DFT-r2SCAN run on Mo2W5 (Fmmm, #69), +2.4% uniaxial strain along [010] finished: volume = 16.0 Å³/atom
non-SCC DFTB (tight binding) run on C (P4_32_12, #96) finished: volume = 5.7 Å³/atom; vs measured: C (Fd-3m): volume 5.67 Å³/atom (293 K, diffraction)
SevenNet-l3i5 (machine-learned potential) run on LaScSe3 (P3m1, #156) (remark: doubtful: it relaxed to a cell whose proportions differ from the given one's by over 8%) finished: volume = 27.6 Å³/atom
DFT-r2SCAN run on SnGeC6 (P-42m) finished: volume = 9.5 Å³/atom
DFT (LDA) run on tetragonal O3PbTi (P4mm, #99), -0.8% biaxial strain in the (110) plane finished: volume = 12.0 Å³/atom; vs measured: unstrained O3PbTi (P4mm): volume 12.62 Å³/atom (298 K, diffraction)
MACE-MPA-0 (machine-learned potential) run on defect chalcopyrite Ga2S4Zn finished: volume = 21.8 Å³/atom
PET-OMAD-S (machine-learned potential) run on Al8CuMo2Ru (Pmm2, #25), +1% biaxial strain in the (001) plane finished: volume = 17.8 Å³/atom
SCAN run on BPt3Sc (Pm-3m, #221) finished: volume = 14.7 Å³/atom
DFT-PBE run on L12 MnZn3 (Pm-3m, #221), no spin finished: volume = 13.1 Å³/atom; vs measured: MnZn3 (Pm-3m): volume 14.38 Å³/atom (diffraction)
CHGNet 0.3.0 (machine-learned potential) run on Ba3O9PbTi2 (Amm2, #38), at 4 GPa finished: volume = 13.8 Å³/atom
DFT-PBE run on ordered Mg0.5Zn0.5CuO2 (Pmmm, #47) finished: volume = 9.7 Å³/atom
revPBE run on ordered Si0.5Ge0.25Sn0.25 (P-4m2, #115), -1% biaxial strain in the (001) plane finished: volume = 25.3 Å³/atom
DFT-PBEsol run on ordered W0.25Mo0.75Ru3 (Pmm2, #25) finished: volume = 13.8 Å³/atom
MACE-MPA-0 (machine-learned potential) run on Zn2Ga3AlO8 (R-3m), +1.5% biaxial strain in the (0001) plane finished: volume = 10.8 Å³/atom
PET-MAD-S 1.6 (machine-learned potential) run on Al2H8KTl (Cmmm, #65) finished: volume = 11.5 Å³/atom
DFT-PBEsol run on HfZr3Se8 (P-43m) finished: volume = 23.1 Å³/atom
DFT-PBEsol run on Co6Ge6Ti (P6/mmm, #191) finished: volume = 12.5 Å³/atom
optB88-vdW run on HfPtSe2Te2 (Pm, #6) finished: volume = 27.0 Å³/atom
PET-OMat-S+D3(BJ) (machine-learned potential) run on SSeSn (Cm, #8) finished: volume = 24.3 Å³/atom
PET-OMat-S (machine-learned potential) run on ordered Sn0.2Ge0.8Te (Cm, #8), +2.4% biaxial strain in the (001) plane finished: volume = 30.1 Å³/atom
PET-OMat-S (machine-learned potential) run on ClNdO (P4/nmm, #129) finished: volume = 18.9 Å³/atom; vs measured: volume 18.25 Å³/atom (diffraction)
DFT-r2SCAN run on Ca2OS (P4/mmm, #123) finished: volume = 19.0 Å³/atom
PET-OMat-S (machine-learned potential) run on O3Y2 (R-3c, #167), -1.6% biaxial strain in the (11-20) plane finished: volume = 14.5 Å³/atom; vs measured: unstrained O3Y2 (Ia-3): volume 14.81 Å³/atom (diffraction)
PET-MAD-S 1.6 (machine-learned potential) run on Ge2Pb3Sn (P3m1, #156) finished: volume = 34.1 Å³/atom
PBE+D3(BJ) run on ReS4Se4W3 (P3m1, #156), at 4 GPa finished: volume = 17.3 Å³/atom
DFT-PBEsol run on ordered ZnSe0.5S0.5 (P3m1, #156), P3m1 order with 38% unlike pairs finished: volume = 20.8 Å³/atom
PET-MAD-S 1.6 (machine-learned potential) run on Tl2ZnZrS4 (C2/m) finished: volume = 23.3 Å³/atom
DFT-PBE run on CdGePbS4 (I-4, #82), +2.4% biaxial strain in the (001) plane finished: volume = 29.7 Å³/atom
PET-OMAD-S+D3(BJ) (machine-learned potential) run on ordered AlSe0.5S0.5 (P-6m2, #187), -1.5% biaxial strain in the (0001) plane finished: volume = 21.5 Å³/atom
DFT-r2SCAN run on N3Ti2Zr (I4/mmm, #139), -1% biaxial strain in the (001) plane finished: volume = 10.3 Å³/atom
DFT (LDA) run on AsB2GaN4 (Pm, #6) finished: volume = 8.6 Å³/atom
DFT-PBEsol run on S5TaV (I4mm, #107), at 4.5 GPa finished: volume = 28.3 Å³/atom